First-principles data

monoclinic Hf1 Pt1 Se4 (P2/m), external pressure of 6 GPa
functional: PBE+D3(BJ)
longest Pt bond length in the first coordination shell: 2.589 Å
volume change: -10.58 %

tetragonal Cr3 Mo1 O12 (P4)
functional: r2SCAN meta-GGA
remark: doubtful: it includes the strain energy of another functional's geometry
ΔEf: -1.6 eV per atom

Se8 Sn3 Ta1, atomically thin sheet
functional: r2SCAN+rVV10
remark: doubtful
density of states within about 0.2 eV of the Fermi energy: 0.234 states/eV per atom

Ga1 In1 Se2, atomically thin sheet
functional: PBE+D3(BJ)
lowest zone-centre optic mode frequency (negative when imaginary): 43.39 cm⁻¹

orthorhombic Fe2 Ni1 Pt1 (Pmmm)
functional: DFT (PBEsol)
volume per atom: 12 Å³/atom

rhombohedral Cd1 O6 Sn2 Zn1 (R3)
functional: DFT (PBEsol)
ΔEf: -1.6 eV per atom

cubic Ge1 Ta1 (F-43m)
functional: r2SCAN meta-GGA
density of states within about 0.2 eV of the Fermi energy: 0.685 states/eV per atom
average vF: 4.365 10⁵ m/s
second-order elastic constant C11: 111.1 GPa
second-order elastic constant C12: 89.84 GPa
second-order elastic constant C44: -8.60 GPa

orthorhombic Hf1 S4 Sn1 (Cmmm), under biaxial strain of +1.5% in the (001) plane
functional: MACE-MPA-0 (machine-learned potential)
volume per atom: 23 Å³/atom

orthorhombic Al1 Ga1 In1 N3 (Imm2), +3.6% equibiaxial strain in (001), other strain components zero
functional: DFT (PBEsol)
calculated Eg (direct): 0.873 eV

ZnAl2O4 spinel, -0.8% [001] uniaxial strain
functional: DFT (PBE)
calculated Eg (direct): 3.853 eV

monoclinic Si4 Ti1 Zr3 (Pm)
functional: DFT (PBEsol)
ΔEf: -1.0 eV per atom

CdMnTe2 (Pmmm), +2.4% shear strain between [010] and [100]
functional: revTPSS
max. atomic spin moment ms: 4.151 μB

monoclinic Al1 Ga3 O6 (Cm), +3% [001] uniaxial strain
functional: DFT (PBEsol)
CBM effective mass: 0.27 m₀

tetragonal Fe1 Ni1 Pt2 (P4/mmm), external pressure of 3 GPa
functional: SevenNet-l3i5 (machine-learned potential)
volume per atom: 14 Å³/atom

trigonal Al1 In1 N3 Sc1 (P3m1), -4.5% axial strain along [1-100] at fixed cross-section
functional: HSE06 hybrid DFT
calculated Eg (direct): 3.288 eV

Sb2 Te3, atomically thin sheet, uniaxially strained by +0.8% along a shortest lattice vector
functional: DFT (PBE)
E(ε) − E(0): 0.328 meV per atom
uniaxial stress (tension positive): 0.436 N/m

trigonal La2 Lu1 O6 Y1 (P3m1), under biaxial strain of -2.25% in the (0001) plane
functional: B3LYP
calculated Eg (direct): 6.315 eV

YAlN2 (P-4m2)
functional: DFT (PBEsol)
volume per atom: 14 Å³/atom

Pb2SSe (R-3m)
functional: DFT (PBEsol)
Hill-averaged shear modulus GH: 31.78 GPa
modulus of elasticity (Hill average): 80.34 GPa
second-order elastic constant C11: 97.11 GPa
second-order elastic constant C12: 28.52 GPa
second-order elastic constant C13: 44.42 GPa
second-order elastic constant C33: 81.63 GPa

Al2Mo (Fmmm)
functional: PET-OMAD-S (machine-learned potential)
remark: without LO-TO splitting
highest-frequency Γ mode without LO–TO splitting: 323 cm⁻¹

tetragonal Cr1 Hf2 N5 Nb2 (I4/mmm), +2.4% equibiaxial strain in (001), other strain components zero
functional: DFT (PBE)
magnetic moment: 0.2 μ_B/atom

rhombohedral Cd1 P2 Sn1 (R3m), +1.5% [0001] uniaxial strain
functional: r2SCAN+rVV10
calculated VBM–CBM gap: 0.0 eV
experiment: unstrained Cd1 P2 Sn1 (chalcopyrite, I-42d): band gap = 1.17 eV (direct, lowest interband transition A)

Mo1 S2 Te2 W1, atomically thin sheet, strained +3% along both in-plane axes
functional: vdW-DF-cx
CBM effective mass: 0.39 m₀

cubic Ac2 Sn1 Zn1 (Fm-3m), under biaxial strain of -1% in the (001) plane
functional: r2SCAN meta-GGA
calculated VBM–CBM gap: 0.0 eV

InAlSb2 (Pmc21)
functional: PBE+D3
calculated Eg (direct): 0.562 eV

monoclinic HfO2 (P21/c), +1.5% biaxial strain in the (001) plane
functional: PET-MAD-S 1.6+D3(BJ) (machine-learned potential)
volume per atom: 12 Å³/atom
experiment: unstrained HfO2 (P21/c): volume = 11.53 Å³/atom (diffraction)

rhombohedral Ga2 Se1 Te1 (R-3m), +2% equibiaxial strain in (11-20), other strain components zero
functional: DFT (PBEsol)
density of states within about 0.2 eV of the Fermi energy: 0.424 states/eV per atom
E(ε) − E(0): 7.089 meV per atom
half-trace of the in-plane stress tensor (compression negative): 2.584 GPa

SiGe (Cm), +1.5% shear strain between [010] and [001]
functional: PET-MAD-S 1.6 (machine-learned potential)
E(ε) − E(0): 0.706 meV per atom
τ: 0.668 GPa

monoclinic Al1 Ga4 In1 Sb6 (Cm)
functional: r2SCAN meta-GGA
cell parameter a: 14.57 Å
cell parameter along the b axis: 4.402 Å
c: 12.41 Å
mass per unit volume: 5.311 g/cm³
average distance from each atom to its closest neighbor: 2.669 Å
angle between the a and c axes of the conventional cell: 115.2 deg

AlScN2 (C2/m)
functional: DFT (PBEsol)
mass per unit volume: 4.230 g/cm³
average distance from each atom to its closest neighbor: 2.093 Å
cell parameter a: 10.02 Å
cell parameter along the b axis: 3.021 Å
c: 5.255 Å
angle between the a and c axes of the conventional cell: 99.49 deg

cubic Si (Ia-3)
functional: GFN1-xTB (tight binding)
remark: without LO-TO splitting
highest-frequency Γ mode without LO–TO splitting: 387 cm⁻¹
experiment: Si (diamond, Fd-3m): highest zone-centre phonon = 519 cm⁻¹ (Raman spectroscopy)

rhombohedral As2 Mg1 Rh1 (R3m)
functional: PET-OMat-S (machine-learned potential)
volume per atom: 24 Å³/atom